First-principles data

When AuCuFe<sub>2</sub>P<sub>2</sub> [P-4m2, tetragonal] is calculated with MACE-MPA-0 (machine-learned potential), the volume is 13.9 Å³ per atom. We ran PBE on Ta5Al2C3 [R-3m] (at 16 GPa) and found that its density of states within about 0.2 eV of the Fermi level is 0.166 states/eV per atom. When Pt<sub>2</sub>Al<sub>3</sub> [P-3m1, trigonal] is calculated with r2SCAN, the lattice constant a is 4.210 Å, the lattice constant c is 5.186 Å, the density is 9.827 g/cm³, the mean distance to the nearest neighbour is 2.511 Å, the shortest distance from Al to its first shell of neighbours is 2.493 Å and the longest distance from Al to its first shell of neighbours is 3.043 Å. Experiment gives it a = 4.207, c = 5.173 Å (Ni2Al3 type, powder XRD with LaB6 standard). Experiment gives Pt2Al3 (phase not stated) a density of 9.862 g/cm³ (phase stable below 1794 K, X-ray). We ran rVV10 on TlInAsBr [Fmmm, orthorhombic] and found that its density of states at the Fermi level is 0.231 states/eV per atom. When Sn4Ge3Si5 [Cm] (+2% biaxial strain in the (010) plane) is calculated with LDA, the density of states within about 0.4 eV of the Fermi level is 0.075 states/eV per atom, the energy relative to the unstrained cell is 8.183 meV/atom and the mean in-plane stress, positive in tension is 2.430 GPa. We ran PBEsol on Cd<sub>2</sub>SeTe [P2, monoclinic] and found that its mean distance from the Cd site to its 4 nearest neighbours is 2.762 Å. When CsRbAgAsCl<sub>6</sub> [F-43m, cubic] (same cell size and shape as CsRbAgSbCl<sub>6</sub>) is calculated with LDA, the calculated smallest direct gap is 2.202 eV. We ran LDA on Co<sub>5</sub>NiSi<sub>3</sub> [Amm2, orthorhombic] (same cell size and shape as Pt<sub>5</sub>NiSi<sub>3</sub>) and found that its net moment is 0.52 μB per atom. When K2SbNbO6 [Pm] is calculated with PBEsol (remark: doubtful: it relaxed to a cell whose proportions differ from the given one's by over 8%; without LO-TO splitting), the top optical phonon is 794 cm⁻¹. We ran PBE0 on Pb<sub>3</sub>SnTi<sub>2</sub>O<sub>9</sub> [P4/mmm, tetragonal] and found that its calculated smallest direct gap is 3.669 eV. When pyrite-type ZnSe<sub>2</sub> is calculated with PBEsol, the density is 6.125 g/cm³, the mean distance to the nearest neighbour is 2.457 Å, the lattice constant a is 6.233 Å and the mean distance from the Zn site to its 6 nearest neighbours is 2.617 Å. In the lab, it shows a = 6.293 Å. We ran PBE on Ca<sub>2</sub>FeNbO<sub>6</sub> [Pmm2, orthorhombic] and found that its calculated band gap is 0.00 eV. We ran PBE+D3(BJ) on TiZrS4 [P3m1] (-1.5% uniaxial strain along [11-20]) and found that its lattice constant a is 3.509 Å, its lattice constant c is 11.46 Å, its density is 3.666 g/cm³, its mean distance to the nearest neighbour is 2.479 Å, its shortest distance from Ti to its first shell of neighbours is 2.428 Å and its longest distance from Ti to its first shell of neighbours is 2.455 Å. When InGa<sub>4</sub>PAs<sub>4</sub> [Cm, monoclinic] is calculated with HSE06@PBE, the calculated smallest direct gap is 0.808 eV. We ran PBE on LaMnSi2 [Cmcm] (-2% biaxial strain in the (010) plane) and found that its density of states within about 0.2 eV of the Fermi level is 0.322 states/eV per atom, its spin polarisation near the Fermi level is -7.63 % and its largest spin moment on one atom is 2.162 μB. In experiments on LaMnSi2 (Cmcm), the ordered moment is 2.07 μB (for Mn, give or take 0.19, at 2 K, by neutron diffraction, on a powder). We ran PET-MAD-S 1.6 (machine-learned potential) on Li<sub>3</sub>Sb [P4/mmm, tetragonal] and found that its energy of formation is -0.52 eV per atom. When L10 NiFe [P4/mmm] (-1.5% uniaxial strain along [001]) is calculated with CHGNet 0.3.0 (machine-learned potential) (remark: without LO-TO splitting), the top optical phonon is 149 cm⁻¹. When SnGeTe<sub>2</sub> [R-3m, rhombohedral] (+1.2% (0001) biaxial strain) is calculated with LDA, the volume is 28.7 Å³ per atom. When Pb2ZrTiO6 [P4mm] is calculated with PET-MAD-S 1.6 (machine-learned potential), the volume is 13.6 Å³ per atom. We ran PBEsol on LaLuO3 [P-3m1] and found that its energy of formation is -3.50 eV per atom. We ran PBEsol on ZnTa<sub>2</sub>O<sub>6</sub> [C2/m, monoclinic] (at 20 gigapascals) and found that its volume is 10.6 Å³ per atom. Experimentally, ZnTa2O6 (Pbcn) at ambient pressure has a volume of 11.32 Å³/atom (diffraction). When YSc<sub>2</sub>GaN<sub>4</sub> [Cm, monoclinic] (at 16 gigapascals) is calculated with PBEsol, the hole mass (harmonic mean over directions) is 0.510 m_e. When Bi<sub>2</sub>CoNiO<sub>6</sub> [P4mm, tetragonal] (+2% [001] uniaxial strain) is calculated with rev-vdW-DF2, the density of states within about 0.2 eV of the Fermi level is 0.468 states/eV per atom, the spin polarisation near the Fermi level is -40.77 %, the largest spin moment on one atom is 0.740 μB, the energy relative to the unstrained cell is 1.056 meV/atom and the uniaxial stress, positive in tension is 1.591 GPa. We ran PET-MAD-S 1.6 (machine-learned potential) on Sc2InAlN4 [R3m] (+1.5% biaxial strain in the (0001) plane, other dimensions held) and found that its energy relative to the unstrained cell is 8.052 meV/atom and its mean in-plane stress, positive in tension is 7.700 GPa. When HfZr<sub>3</sub>C<sub>4</sub> [C2/m, monoclinic] (-1.5% (010) biaxial strain) is calculated with PBE, the density of states within about 0.2 eV of the Fermi level is 0.145 states/eV per atom, the energy relative to the unstrained cell is 9.532 meV/atom and the mean in-plane stress, positive in tension is -7.920 GPa. We ran LDA on SrGa<sub>2</sub>Zn<sub>2</sub> [Imm2, orthorhombic] and found that its density of states within about 0.2 eV of the Fermi level is 0.357 states/eV per atom. We ran HSE06@PBE on HfZrO<sub>4</sub> [P-4m2, tetragonal] (-0.8% [110] uniaxial strain) and found that its calculated band gap is 6.30 eV. We ran r2SCAN on TaSTe [P-6m2, hexagonal] (remark: doubtful: it includes the strain energy of another functional's geometry) and found that its energy of formation is -0.70 eV per atom. We ran PBEsol on rock-salt BaSe [Fm-3m] (at 1 GPa) and found that its volume is 34.5 Å³ per atom. When BaSe (Fm-3m) at ambient pressure is measured, the volume is 35.94 Å³/atom (diffraction). We ran HSE06@PBE on Mg<sub>2</sub>HfZrO<sub>6</sub> [P4/mmm, tetragonal] and found that its calculated band gap is 2.16 eV. We ran r2SCAN+rVV10 on AlTaO<sub>4</sub> [Cmc2<sub>1</sub>, orthorhombic] (same cell size and shape as ScTaO<sub>4</sub>) and found that its calculated band gap is 3.92 eV. When InCoF<sub>4</sub> [P-43m, cubic] is calculated with LAK, the net moment is 0.38 μB per atom.